Calculated properties

Calculations on LiTcO4·3H2O in P6_3mc with r2SCAN+rVV10 yield a volume of 9.3 Å³ per atom.

Calculations on CaB2C2 in I4/mcm with derived from r2SCAN and from AFQMC on cohesion (with the RPA's size correction) yield a cohesive energy by AFQMC per volume of 0.583 eV/Å³.

With r2SCAN, we obtain for a (10-10) slab of Zr5Al3N in P6_3/mcm a work function of 4.54 eV.

With r2SCAN+rVV10, we obtain for Ge3Se4 in I222 a magnetic moment of 0.00 μB per atom.

Calculations on Pb7Bi4Se13 in C2/m with r2SCAN+rVV10 yield a volume of 29.1 Å³ per atom. Experimentally, Pb7Bi4Se13 (C2/m) has a volume of 28.43 Å³/atom (100 K, diffraction).

With r2SCAN+rVV10, we obtain for a (0001) slab of brucite (Mg(OH)2) an ionization energy of 4.73 eV.

With r2SCAN, we obtain for a (10-12) slab of La3Sb2S in P-3m1 a surface energy of 0.54 J/m².

Calculations on Ti2ZnN in Cmcm with r2SCAN+DMFT at 600 K with a fixed double counting, paramagnetic yield a paramagnet's gap by DMFT of 0.0 eV, a mass enhancement by DMFT of 1.17, an electronic heat capacity coefficient γ by DMFT, per formula unit of 5.3 mJ/(mol K²), a largest instantaneous local moment along one axis by DMFT of 1.61 μB and a paramagnet's largest lasting local moment along one axis by DMFT of 0.11 μB.

With r2SCAN+DMFT at 600 K with a fixed double counting, we obtain for CuAl2-type FeSn2 a magnetic ions' share of the states at the poorer edge of the gap by DMFT, taken as 0 if there is no gap or a wide band sets it of 0.00 %.

With r2SCAN, we obtain for hexagonal LuFeO3 in P6_3cm a largest atomic moment of 3.71 μB, a magnetisation of 0.00 T and a lead of parallel spins over the best other order of -219 meV per magnetic atom. Experiment gives it an ordered moment of 2.84 μB (for Fe, at 6 K, by neutron diffraction, on a bulk sol-gel sample). Experiment gives LuFeO3 (Pnma) a saturation magnetisation of 0.0119 T (orthoferrite, weak net moment).

With r2SCAN+rVV10, we obtain for CoNbTe2 in P2_1/c a volume of 22.9 Å³ per atom. In experiments on CoNbTe2 (P21/c), the volume is 22.37 Å³/atom (298 K, diffraction).

Calculations on VAs2 in C2/m with r2SCAN yield an energy given off on taking up N2 of 2.79 eV per molecule and a mass that the first step takes up as N2 of 7.0 %.